formula & symmetry & case & method & volume [Å³/atom] & experimental value \\
\hline
HfSnO$_4$ & P2/c & - & r²SCAN & 13.8 & - \\
1T-TiTe2 & P-3m1 & +1.5% uniaxial strain along [1-100] & rVV10 & 28.1 & unstrained TiTe2 (P-3m1): volume 26.76 Å³/atom (diffraction) \\
BeMg4S5 & I-4m2 & - & r²SCAN & 20.9 & - \\
ZrTi$_4$NbN$_6$ & P3m1 & - & HSE06 & 9.9 & - \\
Zn$_3$Ga$_3$SbAs$_2$S$_3$ & Cm & - & r²SCAN+D3(BJ)-ATM & 22.0 & - \\
AuAl & P6/mmm & - & MACE-MPA-0 (machine-learned potential) & 19.7 & - \\
CdZn$_5$O$_6$ & Pmm2 & - & GGA-PBEsol & 12.4 & - \\
PdZn$_3$ & P6$_3$/mmc & - & HSE12s & 14.4 & - \\
PdPt$_5$Ge$_3$ & Amm2 & - & GGA-PBEsol & 15.2 & - \\
RbLuTe$_2$ & R$\bar{3}$m & - & LDA & 33.2 & - \\
Zr$_2$Al & I4/mcm & - & HSE06 & 21.0 & - \\
chalcopyrite BeSiAs$_2$ & - & - & GGA-PBEsol & 18.8 & - \\
LiTa$_3$O$_8$ & Cm & - & GGA-PBEsol & 13.3 & LiTa3O8 (C2/c): volume 11.41 Å³/atom (diffraction) \\
Pt$_4$Al$_3$GaGe$_4$ & P$\bar{4}$3m & - & AM05 & 17.3 & - \\
MgGaBi & F$\bar{4}$3m & - & HSE06 & 26.8 & - \\
NbAl & Cmmm & - & r²SCAN & 16.7 & - \\
CdBe$_6$S$_7$ & R3m & - & r²SCAN+rVV10 & 15.6 & - \\
Ti$_3$S$_2$Te$_4$ & P3m1 & at 6 GPa & r²SCAN+rVV10 & 21.8 & - \\
AgCuBr$_6$ & R$\bar{3}$ & - & HISS & 27.3 & - \\
Ca6AgAuIn4 & I4/mmm & - & r²SCAN+D3(BJ)-ATM & 26.4 & - \\
TiAuIn & F$\bar{4}$3m & - & LAK & 21.6 & - \\
1T-palladium diselenide & - & +1% uniaxial strain along [0001] & r²SCAN & 20.7 & unstrained PdSe2 (Pbca): volume 21.20 Å³/atom (diffraction) \\
Ca$_3$ZnO$_4$ & Cmmm & - & GGA-PBEsol & 12.5 & - \\
In$_2$AlBN$_4$ & I$\bar{4}$ & +2% uniaxial strain along [110] & PET-OMat-S (machine-learned potential) & 11.5 & - \\